Computed values

Calculations on RbGeBrI<sub>2</sub> (space group Cm) (+3.6% uniaxial strain along [001], other dimensions held) with PBE0 yield a calculated band gap of 2.2 eV.
Calculations on Ba<sub>2</sub>TiTaO<sub>6</sub> (space group P4/mmm) with WC yield a calculated band gap of 0.0 eV.
Calculations on MoTa<sub>2</sub>VO<sub>8</sub> (space group Cm) (+0.5% biaxial strain in the (001) plane) with revPBE yield a calculated band gap of 0.0 eV.
Calculations on CuAu-I-type platinum manganese (+3% biaxial strain in the (001) plane) with rSCAN yield a calculated band gap of 0.0 eV. Experiment gives unstrained MnPt (P4/mmm) a band gap of 0 eV (metallic, no gap).
With LAK, we obtain for K2NaAs (space group P63/mmc) a calculated band gap of 0.9 eV.
With PBE+D3(BJ), we obtain for zinc(II) chloride (space group R-3m) (at 0.5 GPa) a calculated band gap of 4.2 eV.
With HSE06@PBE, we obtain for novgorodovaite (CaCH<sub>2</sub>O<sub>3</sub>Cl) (-1% biaxial strain in the (001) plane) a calculated band gap of 5.2 eV.
With HSE06@PBE, we obtain for In<sub>2</sub>Ga<sub>2</sub>AlN<sub>5</sub> (space group Imm2) (+2% biaxial strain in the (001) plane) a calculated band gap of 2.0 eV.
With GGA-PBE, we obtain for a free-standing 2D crystal of platinum(IV) selenide a calculated band gap of 1.4 eV.
With GGA-PBEsol, we obtain for Au<sub>3</sub>Sn (space group Pm-3m) a calculated band gap of 0.0 eV.
With GGA-PBE, we obtain for TiNbRh<sub>4</sub>Al<sub>2</sub> (space group Pmm2) a calculated band gap of 0.0 eV.
With HSE06@PBE, we obtain for dimagnesium silicate (space group Fd-3m) a calculated band gap of 7.1 eV. In the lab, Mg2SiO4 (forsterite, Pnma) shows a band gap of 8.8 eV.
With mBJ, we obtain for HfGeSi<sub>2</sub>O<sub>8</sub> (space group I-4m2) a calculated band gap of 3.1 eV.
With GGA-PBEsol, we obtain for TaNb<sub>3</sub>Mo<sub>2</sub>C<sub>3</sub> (space group P3m1) a calculated band gap of 0.0 eV.
Calculations on Ca<sub>3</sub>AsSb (space group Pmm2) (+2% biaxial strain in the (001) plane) with GW (G0W0@PBE) yield a calculated band gap of 1.6 eV.
With HSE03, we obtain for SbTaC<sub>2</sub> (space group R3m) (on the lattice of SbVC2) a calculated band gap of 0.6 eV.